| compound | space group | system | theory | remark | result | experimental value |
|---|---|---|---|---|---|---|
| PbZnSeTe | P3m1 | - | LAK | doubtful: it includes the strain energy of another functional's geometry | heat of formation -0.53 eV per atom | - |
| tetragonal LaAlPAs | P$\bar{4}$m2, tetragonal | on the lattice of InAlPAs | MGGAC | - | mean density of states in a window of roughly ±0.2 eV centred on E$_F$ 0.057 states/eV per atom | - |
| tetragonal Cu$_3$AgCl$_4$ | I$\bar{4}$2m, tetragonal | +1.6% biaxial strain in the (001) plane | MACE-MPA-0+D3(BJ) (machine-learned potential) | - | cell volume per atom 20.6 Å3/atom | - |
| rhombohedral CaIn$_2$P$_2$ | R$\bar{3}$m, rhombohedral | - | PET-OMat-S (machine-learned potential) | without LO-TO splitting | highest optical phonon frequency at Γ 277 cm-1 | - |
| tetragonal SrB$_2$C$_2$ | I4/mcm, tetragonal | - | r2SCAN | - | lowest zone-centre optic mode frequency (negative when imaginary) 146.3 cm-1; CTE perpendicular to c at 300 K 0.489 10⁻⁶/K; c-axis coefficient of thermal expansion (CTE) at 300 K 17.30 10⁻⁶/K | - |
| monoclinic Sr$_2$TiZrO$_6$ | C2/m, monoclinic | - | HISS | - | calculated minimum direct band gap 5.055 eV; Hill-averaged shear modulus G$_H$ 73.43 GPa; polycrystalline Young's modulus (Hill) 194.7 GPa; Poisson's ratio (Voigt–Reuss–Hill average) 0.326; longitudinal wave speed c$_L$ in a polycrystal 7.272 km s⁻¹; S-wave velocity of the polycrystalline material 3.697 km s⁻¹ | - |
| orthorhombic PbMg$_4$Se$_5$ | Imm2, orthorhombic | - | PET-OMat-S+D3(BJ) (machine-learned potential) | - | heat of formation -1.02 eV per atom | - |
| 2H-carborundum | - | - | HSE06 | - | cell volume per atom 10.3 Å3/atom | volume = 10.34 Å³/atom (diffraction) |
| CN | Pnnm | +1% biaxial strain in the (010) plane | r2SCAN | - | strain energy E$_s$ 3.704 meV per atom; average in-plane stress (σ$_{xx}$ + σ$_{yy}$)/2 (tensile > 0) 9.998 GPa | - |
| rhombohedral LaZnGa$_2$ | R$\bar{3}$m, rhombohedral | - | PET-OMAD-S (machine-learned potential) | - | Hill-averaged shear modulus G$_H$ 34.76 GPa; polycrystalline Young's modulus (Hill) 89.00 GPa; elastic tensor component C$_{11}$ 126.5 GPa; elastic tensor component C$_{12}$ 45.25 GPa; elastic tensor component C$_{13}$ 44.48 GPa; elastic tensor component C$_{33}$ 92.50 GPa | - |
| tetragonal LiLuS$_2$ | I4$_1$/amd, tetragonal | - | PET-MAD-S 1.6+D3(BJ) (machine-learned potential) | - | Hill-averaged shear modulus G$_H$ 46.45 GPa; polycrystalline Young's modulus (Hill) 111.0 GPa; elastic tensor component C$_{11}$ 176.5 GPa; elastic tensor component C$_{12}$ 30.14 GPa; elastic tensor component C$_{13}$ 22.17 GPa; elastic tensor component C$_{33}$ 81.69 GPa | - |
| rhombohedral lithium niobite | R3m, rhombohedral | - | r2SCAN | - | directionally averaged lattice thermal conductivity κ$_L$ at 300 K 22.34 W/(m·K); lattice thermal conductivity perpendicular to the c axis at 300 K 30.00 W/(m·K); lattice thermal conductivity parallel to c (300 K) 7.042 W/(m·K); isotropic average of the lattice thermal conductivity tensor at 300 K in the absence of isotopic disorder 22.61 W/(m·K) | - |
| LaYCu2 | Amm2 | on the lattice of LaYPd2 | HISS | - | mean density of states in a window of roughly ±0.2 eV centred on E$_F$ 0.675 states/eV per atom; mean Fermi velocity ⟨v$_F$⟩ 3.418 10⁵ m/s | - |
| β-trisilicon tetranitride | - | at 6 GPa | PBEsol | without LO-TO splitting | highest optical phonon frequency at Γ 1069 cm-1 | Si3N4 (P63/m) at ambient pressure: highest zone-centre phonon = 1047 cm⁻¹ (Raman) |
| rhombohedral HgGa$_4$P$_4$Te | R3m, rhombohedral | -2.4% biaxial strain in the (0001) plane | HSE06 | - | cell volume per atom 21.9 Å3/atom | - |
| rhombohedral Ti$_3$Mo$_2$Si$_2$C$_7$ | R3m, rhombohedral | -2.25% biaxial strain in the (0001) plane | r2SCAN | - | lowest zone-centre optic mode frequency (negative when imaginary) 25.16 cm-1 | - |
| Y2Pd2Ge | Immm | on the lattice of La2Pd2Ge | PBEsol | - | e-ph coupling constant 0.786; electronic mean free path at T = 300 K 2.671 nm | - |
| tetragonal Rh$_2$ZnSi$_2$ | P4/mbm, tetragonal | - | LDA | - | cell volume per atom 13.3 Å3/atom | - |
| orthorhombic Ag$_2$InSn | Amm2, orthorhombic | - | optB86b-vdW | - | mean density of states in a window of roughly ±0.2 eV centred on E$_F$ 0.326 states/eV per atom; mean Fermi velocity ⟨v$_F$⟩ 9.744 10⁵ m/s | - |
| Cs4H4TeSSe2 | Cm, monoclinic | - | r2SCAN | - | cell volume per atom 35.2 Å3/atom | - |
| monoclinic TiTa$_2$Nb$_2$ | C2/m, monoclinic | - | optB88-vdW | doubtful: it includes the strain energy of another functional's geometry | heat of formation 0.02 eV per atom | - |
| tetragonal In$_4$P$_2$AsSb | P$\bar{4}$m2, tetragonal | - | PBE0 | - | calculated minimum direct band gap 1.225 eV | - |
| trigonal CsLiZrF$_6$ | P312, trigonal | - | LDA | - | orientationally averaged effective hole mass (harmonic average) 1.956 m₀ | - |
| monoclinic In$_2$GaAlSe$_4$ | C2, monoclinic | +4.5% biaxial strain in the (001) plane, other dimensions held | HSE06 | - | calculated minimum direct band gap 2.518 eV | - |
| tetragonal RbNa$_2$TeF | P4/mmm, tetragonal | - | HSE06 | - | calculated energy gap 2.25 eV | - |
| rhombohedral FeRu$_2$In | R$\bar{3}$m, rhombohedral | - | PBEsol+SOC | - | mean density of states in a window of roughly ±0.4 eV centred on E$_F$ 0.898 states/eV per atom; largest on-site spin moment 2.859 μ_B; maximum magnitude of the site-projected orbital moment 0.080 μ_B | - |
| antifluorite dimagnesium silicide | - | +3% biaxial strain in the (110) plane | B3LYP | - | cell volume per atom 22.5 Å3/atom | unstrained Mg2Si (Fm-3m): volume = 21.22 Å³/atom (diffraction) |
| monoclinic CH$_5$NO$_2$ | Pc, monoclinic | at 2 GPa | HSE06+D3(BJ) | - | lowest zone-centre optic mode frequency (negative when imaginary) 58.03 cm-1 | - |
| orthorhombic Ru$_5$Si | Cmmm, orthorhombic | - | HSE06 | - | calculated energy gap 0.00 eV | - |
| rhombohedral Mg$_2$Pb$_5$S$_4$Se$_3$ | R3m, rhombohedral | - | HISS | - | cell volume per atom 25.0 Å3/atom | - |
| rhombohedral Al$_7$P$_6$As | R3m, rhombohedral | - | r2SCAN | - | heat of formation -0.73 eV per atom | - |
| tetragonal K$_2$ScCl$_5$ | P4/mmm, tetragonal | - | PBEsol | - | heat of formation -2.10 eV per atom | - |